First-principles data

Compound & Symmetry & System & Functional & Remark & Theoretical VBM–CBM gap [eV] & lab value \\
\hline
LiMnF3 & R-3c & - & PBE & not the ground state; doubtful & 1.85 & - \\
TiPO3 & - & isolated sheet & r²SCAN & - & 0.00 & - \\
Pb4SSeTe2 & P3m1 & - & PBE & - & 0.98 & - \\
tetragonal zirconium(IV) oxide & - & - & GW (G0W0 from PBE) & - & 5.53 & band gap 5.8 eV (tetragonal) \\
Cd2Pb3Se2Te3 & Cm & - & B3LYP & - & 1.92 & - \\
ZrTiN2 & R-3m & -1.5% biaxial strain in the (0001) plane & r²SCAN & - & 0.00 & - \\
magnesium tin nitride & R3m & - & r²SCAN & doubtful: so small a gap may close between the k-points & 0.02 & MgSnN2 (alloy, Fm-3m): band gap 2.3 eV \\
GeSe2 & - & sheet, on the lattice of HfSe2 & PBEsol & doubtful: the gap is so narrow that the bands may be crossed or inverted & 0.07 & - \\
MgFeO3 & R-3 & - & LAK & - & 0.00 & - \\
hafnium zirconate & Pc & at p = 5 GPa & HSE03 & - & 5.34 & - \\
MgCuZn2 & Fm-3m & - & PW91 & - & 0.00 & - \\
rutile (titanium(IV) oxide) & - & biaxially strained by -1.5% in the (001) plane & r²SCAN & - & 2.22 & unstrained TiO2 (rutile, P42/mnm): band gap 3.05 eV (approximate) \\
L10 FeNi & P4/mmm & -2% uniaxial strain parallel to [110] & PBE & - & 0.00 & - \\
InGaAlP3 & P3m1 & on the lattice of InGaAlAs3 & r²SCAN & - & 1.04 & - \\
K4ZnP2 & R-3m & +4.5% biaxial (0001) strain at constant perpendicular cell length & B3LYP & - & 1.89 & - \\
NaBrF6 & R-3 & - & PBEsol & - & 3.59 & - \\
Ba2NbTiO6 & P4/mmm & +4.5% shear strain between [100] and [001] & PBEsol & - & 0.00 & - \\
W2SSe3 & P3m1 & - & HSE06@PBE & - & 1.22 & - \\
La2Ba2CuO6 & I4/mmm & - & LDA+U & - & 0.00 & - \\
In3AlN4 & Pm & [010] axis strained by -2.25%, remaining dimensions unchanged & r²SCAN & - & 0.64 & - \\
NaLaHf2O6 & Imm2 & - & PBEsol & - & 4.12 & - \\
BiFeO2S & P4mm & - & r2SCAN+rVV10 & - & 1.57 & - \\
pentaniobium trisilicide & I4/mcm & at the lattice parameters of Nb5Ge3 & LDA (VWN) & - & 0.00 & unstrained Nb5Si3 (I4/mcm): band gap 0 eV (metallic, no gap) \\
aluminium arsenide & - & - & GW (G0W0 from PBE) & - & 2.09 & band gap 2.2 eV (0 K) \\